- B2 O6 Sn1 Ti1 (R-3), tantalum-on-titanium substitution (Ta_Ti), 1 in 4: r2SCAN meta-GGA (remark: doubtful: the cells may differ in a second way, such as a distortion that only some of them made, so their differences needn't come from the stated change) a-axis lattice constant 4.938 Å, cell parameter along the c axis 16.72 Å, volumetric strain based on volume per atom 5.898 %
- CuGa2Te4 (P-42m), Bi substituting for Te, 1 in 16: r2SCAN meta-GGA a-axis lattice constant 5.754 Å, cell parameter along the c axis 6.314 Å, ⟨dNN⟩ (dopant site, 3-fold coordination) 2.752 Å, volumetric strain based on volume per atom 1.095 %
- C3 Hf1 Nb1 Ta1 (P4mm): r2SCAN meta-GGA a-axis lattice constant 3.201 Å, cell parameter along the c axis 13.56 Å
- Bi1 In1 N2 Ti4 (P-6m2), phosphorus-on-nitrogen substitution (P_N), 1 in 8: r2SCAN meta-GGA a-axis lattice constant 3.256 Å, cell parameter along the c axis 13.49 Å, ⟨dNN⟩ (dopant site, 6-fold coordination) 2.324 Å, volumetric strain based on volume per atom 3.265 %
- Ca4 In1 Sb1 (P4/mmm), phosphorus-on-antimony substitution (P_Sb), 1 in 4: r2SCAN meta-GGA a-axis lattice constant 5.306 Å, cell parameter along the c axis 7.427 Å, ⟨dNN⟩ (dopant site, 8-fold coordination) 3.177 Å, volumetric strain based on volume per atom -2.731 %
- TaMoN (P4/nmm), Co substituting for Ta, 1 in 8: r2SCAN meta-GGA a-axis lattice constant 3.078 Å, cell parameter along the c axis 7.759 Å, ⟨dNN⟩ (dopant site, 5-fold coordination) 2.276 Å, volumetric strain based on volume per atom -0.679 %
- Bi2 O12 S3 (C2/c): r2SCAN meta-GGA a-axis lattice constant 17.42 Å, b lattice parameter 6.807 Å, cell parameter along the c axis 8.348 Å, lattice angle β of the conventional cell 101.5 °; vs measured: a = 17.338, b = 6.778, c = 8.31 Å (X-ray powder diffraction, on the paper's own axes)
- NiAu3As8 (R-3): r2SCAN meta-GGA a-axis lattice constant 8.657 Å, cell parameter along the c axis 10.59 Å
- Pb7 S4 Se3 (P1): DFT (PBEsol) a-axis lattice constant 4.238 Å, b lattice parameter 4.238 Å, cell parameter along the c axis 21.17 Å
- Ba3 Ca1 Mg1 (Cmcm): r2SCAN meta-GGA a-axis lattice constant 6.444 Å, b lattice parameter 25.02 Å, cell parameter along the c axis 6.413 Å, density ρ 3.061 g/cm³, mean distance to the closest neighbouring atom 3.931 Å, shortest interatomic distance d_min 3.911 Å
- Al4 Co3 Ni1 (P4/mmm), manganese-on-cobalt substitution (Mn_Co) (site 2 of 2), 1 in 12: DFT (PBEsol) a-axis lattice constant 2.848 Å, cell parameter along the c axis 11.25 Å, ⟨dNN⟩ (dopant site, 8-fold coordination) 2.437 Å, volumetric strain based on volume per atom 0.258 %
- Co3 Sn2 (C2/m), antimony-on-tin substitution (Sb_Sn) (6-fold site), 1 in 12: r2SCAN meta-GGA a-axis lattice constant 9.207 Å, b lattice parameter 5.312 Å, cell parameter along the c axis 7.151 Å, ⟨dNN⟩ (dopant site, 6-fold coordination) 2.662 Å, volumetric strain based on volume per atom 0.206 %
- Al3 Ta1 Ti2 (Cmmm): r2SCAN meta-GGA a-axis lattice constant 3.987 Å, b lattice parameter 11.93 Å, cell parameter along the c axis 4.077 Å, density ρ 6.127 g/cm³, mean distance to the closest neighbouring atom 2.808 Å, shortest interatomic distance d_min 2.800 Å
- As1 Hf1 Sb1 Zr1 (P6_3mc): r2SCAN meta-GGA a-axis lattice constant 3.921 Å, cell parameter along the c axis 13.24 Å
- Ba3PtAs4 (C2/m), Au substituting for Pt, 1 in 5: r2SCAN meta-GGA a-axis lattice constant 7.785 Å, b lattice parameter 16.32 Å, cell parameter along the c axis 5.115 Å, ⟨dNN⟩ (dopant site, 4-fold coordination) 2.616 Å, volumetric strain based on volume per atom 0.779 %
- Hf1 Mg2 N4 Ti1 (P2/m): r2SCAN meta-GGA a-axis lattice constant 5.354 Å, b lattice parameter 3.097 Å, cell parameter along the c axis 5.354 Å